Calculated properties

Ti3Te2O12 (space group P321) by DFT-r2SCAN → calculated bandgap 2.57 eV
Hg4Zn3BeSe8 (space group C2) by G0W0 with spin-orbit coupling → calculated bandgap 1.22 eV
Ag3BiF6 (space group P21/c) by DFT-HSE06 → calculated bandgap 3.94 eV
ScAl2SiSe4 (space group P-3m1) by DFT-HSE06 → calculated bandgap 1.53 eV
chalcopyrite silver thioaluminate by DFT-HSE06 → calculated bandgap 3.21 eV; vs observed: band gap = 3.13 eV (chalcopyrite)
TbPdIn (space group P-62m) by DFT-r2SCAN (remark: 4f levels left out) → calculated bandgap 0.00 eV
BaSrYTaO6 (space group Pc) by DFT-HSE06 → calculated bandgap 5.32 eV
Na3Bi2O6 (space group P2/c) by DFT-HSE06 → calculated bandgap 1.09 eV
AgAuSe (space group C2/m) by DFT-HSE06 → calculated bandgap 1.31 eV
KCuZrS3 (space group Cmcm) by DFT-HSE06 → calculated bandgap 1.49 eV; vs observed: band gap = 1.4 eV (powder, diffuse reflectance)
monoclinic nickel diphosphide by DFT-HSE06 → calculated bandgap 1.07 eV; vs observed: optical gap = 0.73 eV (300 K, direct)
Mg11Zn4TiS16 (space group P1) by DFT-r2SCAN → calculated bandgap 1.05 eV
Ga12SbAs2P9 (space group P31m) by DFT-HSE06 → calculated bandgap 1.76 eV
Sr3YAlNb4SiO14 (space group P21) by DFT-HSE06 → calculated bandgap 2.35 eV
Mg2Sc2O5 (space group R-3m) by r²SCAN+rVV10 → calculated bandgap 5.23 eV
CdZnTe2 (space group P-4m2) by DFT-HSE06 → calculated bandgap 1.82 eV